{"formula": "V7Ir", "sg": "Im-3m", "xc": "BEEF-vdW", "average volume per atom [Å³/atom]": 13}
{"formula": "In2Sc2YN5", "sg": "Imm2", "xc": "r2SCAN meta-GGA", "average volume per atom [Å³/atom]": 13}
{"formula": "AgAuSn", "sg": "F-43m", "xc": "r2SCAN meta-GGA", "average volume per atom [Å³/atom]": 22}
{"formula": "AuLaCaSSe2", "sg": "Cmcm", "case": "under 4 GPa pressure", "xc": "r2SCAN meta-GGA", "average volume per atom [Å³/atom]": 23}
{"formula": "C10H18Br2N4S2Sn", "sg": "P-1", "xc": "r²SCAN+D3(BJ)", "average volume per atom [Å³/atom]": 11, "experiment": "volume 11.75 Å³/atom (293 K, diffraction)"}
{"formula": "Ti2SiMoC4", "sg": "P3m1", "xc": "DFT (PBEsol)", "average volume per atom [Å³/atom]": 12}
{"formula": "InCs2F5", "sg": "P4/mmm", "case": "biaxially strained by +1.5% in the (001) plane", "xc": "SevenNet-0 (machine-learned potential)", "average volume per atom [Å³/atom]": 26}
{"formula": "Re2WS6", "sg": "P-6m2", "xc": "r²SCAN+D3(BJ)", "average volume per atom [Å³/atom]": 19}
{"formula": "Ru5Cu3Ni", "sg": "Imm2", "case": "biaxially strained by -0.5% in the (001) plane", "xc": "DFT (PBEsol)", "average volume per atom [Å³/atom]": 12}
{"formula": "Cu7Ti", "sg": "Fm-3m", "xc": "DFT (PBEsol)", "average volume per atom [Å³/atom]": 12}
{"formula": "Hf2Ti2MoIr3", "sg": "I-4m2", "case": "+0.5% biaxial strain in the (001) plane", "xc": "DFT (PBEsol)", "average volume per atom [Å³/atom]": 16}
{"formula": "BSe", "sg": "R-3m", "case": "under 1 GPa pressure", "xc": "r²SCAN+D4", "average volume per atom [Å³/atom]": 16}
{"formula": "ordered Hf3Al0.5Ga0.5N", "sg": "Amm2", "xc": "BEEF-vdW", "average volume per atom [Å³/atom]": 17}
{"formula": "PbSi5Ge6", "sg": "P3m1", "xc": "MACE-MPA-0 (machine-learned potential)", "average volume per atom [Å³/atom]": 23}
{"formula": "W7Nb", "sg": "P4/mmm", "case": "under 8 GPa pressure", "xc": "OFR2", "average volume per atom [Å³/atom]": 16}
{"formula": "ordered CrTa0.5Nb0.5C2", "sg": "Cmmm", "xc": "PET-OMat-S (machine-learned potential)", "average volume per atom [Å³/atom]": 10}
{"formula": "CaZnSeTe", "sg": "R3m", "xc": "vdW-DF3-opt1", "average volume per atom [Å³/atom]": 31}
{"formula": "4H-ZnS", "sg": "P63mc", "case": "-0.5% biaxial strain in the (11-20) plane", "xc": "Stillinger-Weber (force field)", "average volume per atom [Å³/atom]": 20, "experiment": "unstrained ZnS (4-layer polytype, P63mc): volume 19.81 Å³/atom (diffraction)"}
{"formula": "hexagonal diamond Si", "sg": "P6_3/mmc", "case": "biaxially strained by -2.4% in the (11-20) plane", "xc": "PET-OMat-S (machine-learned potential)", "average volume per atom [Å³/atom]": 20, "experiment": "unstrained Si (Fd-3m): volume 20.02 Å³/atom (diffraction)"}
{"formula": "TiCu2Se2Te", "sg": "Imm2", "case": "biaxially strained by -3% in the (001) plane", "xc": "r2SCAN meta-GGA", "average volume per atom [Å³/atom]": 23}
{"formula": "Li3Pt3Ca5Sr", "sg": "Cm", "xc": "DFT (PBEsol)", "average volume per atom [Å³/atom]": 28}
{"formula": "Fr3HF2", "sg": "P-3m1", "xc": "HSE06 hybrid DFT", "average volume per atom [Å³/atom]": 31}
{"formula": "Sr2Au4AgSn3", "sg": "P-4m2", "xc": "DFT (PBEsol)", "average volume per atom [Å³/atom]": 24}
{"formula": "CdPbAs2", "sg": "I-42d", "xc": "AM05", "average volume per atom [Å³/atom]": 30}